Simulation summary

| crystal | space group | method | remark | result | experimental value |
|---|---|---|---|---|---|
| VPt3 | No. 194 | MACE-MPA-0 (machine-learned potential) | - | ΔH_f -0.45 eV per atom | VPt3 (I4/mmm): formation enthalpy -110 kJ/mol, or -0.284 eV/atom (direct synthesis calorimetry at 1473 K) |
| Fe7Sn7F34 | No. 12 | r2SCAN+rVV10 | not the ground state | net spin moment 0.71 Bohr magnetons per atom | - |